DFT results

At the r²SCAN level, the (213) facet of Ba₄SnSb [#141] shows a surface energy of 0.43 J m⁻².
At the r²SCAN level, Hf₃ZrN [#8] shows a ΔEf of -0.81 eV atom⁻¹.
At the r2SCAN+rVV10 level, the (20-1) surface of Fe5B2 [C2/c] shows a surface energy of 2.87 J m⁻².
According to an optimally tuned hybrid with spin-orbit coupling, MgCdSi2As4 [I-4] has a theoretical Eg of 1.94 eV.
According to r²SCAN, Zn₄OSe₃ [#215] has a net spin moment of 0.00 Bohr magnetons per atom.
According to r²SCAN, half-Heusler MnPtSb has an average volume per atom of 20.0 Å^3/atom. Experimentally, it has a volume of 19.96 Å³/atom (diffraction).
At the r2SCAN+rVV10 level, cadmium telluride shows a ΔEf of -0.52 eV atom⁻¹. Experiment gives it a formation enthalpy of -103 kJ/mol (298 K).
At the r²SCAN level, the (001) facet of MgAg₂ [#63] shows a workfunction of 4.22 eV.
According to r²SCAN, caesium zirconate [#63] has a bulk elastic modulus of 47 GPa.
At the r²SCAN level, VAlB [#63] (remark: the magnetic order is undecided) shows a net spin moment of 0.08 Bohr magnetons per atom.
According to r2SCAN, from the optical spectrum, ScHfPd₆ [#194] has a plasma frequency ωp of the free electrons of 3.92 eV.
According to r²SCAN, YTa₃O₉ [#11] has a density ρ of 8.48 g/cm3, a decomposition energy ΔEd (compound minus competing phases) of 2 meV per atom and a cohesive energy of 7.43 eV atom⁻¹.
At the r²SCAN level, the (20-21) surface of ZrAsH [P-6m2] shows a surface energy of 1.58 J m⁻².
At the r2SCAN+U level, MgCrVO₄ [#74] shows a net spin moment of 0.14 Bohr magnetons per atom.
At the r²SCAN level, the (112̄2) facet of NbSn [#194] shows a surface energy of 0.39 J m⁻².
According to strained cells' levels (r2SCAN, without spin-orbit coupling), AgZn₂InS₄ [#121] has a deformation potential Ξ of the conduction band of 5.1 eV.
At the HSE level, AgIn₃As₂Te₂ [#115] shows a theoretical Eg of 0.38 eV.
According to r²SCAN, the (100) facet of BaZr₂O₅ [#63] has a surface energy of 0.98 J m⁻².
At the r2SCAN+rVV10 level, Ga₂SiSe [#122] shows a bulk elastic modulus of 66 GPa.
At the r²SCAN level, ScTiN2 [C2/m] shows an average volume per atom of 10.3 Å^3/atom.
According to HSE, As₂OS₂ [#2] has a theoretical smallest direct gap of 2.13 eV.
At the G0W0 from r2SCAN level, Pr₃GaO₆ [#36] (remark: 4f levels left out) shows a theoretical smallest direct gap from G₀W₀, neglecting the electron–hole interaction of 5.93 eV.
According to r²SCAN, Nb5Ge3B [P63/mcm] has a shear elastic modulus of 120 GPa and a Young's modulus of 301 GPa.
At the phonons alone in r2SCAN, at 300 K level, HfTi₃N₂ [#38] shows an electron mean free path λ at 300 K (r2SCAN) of 5.2 nm.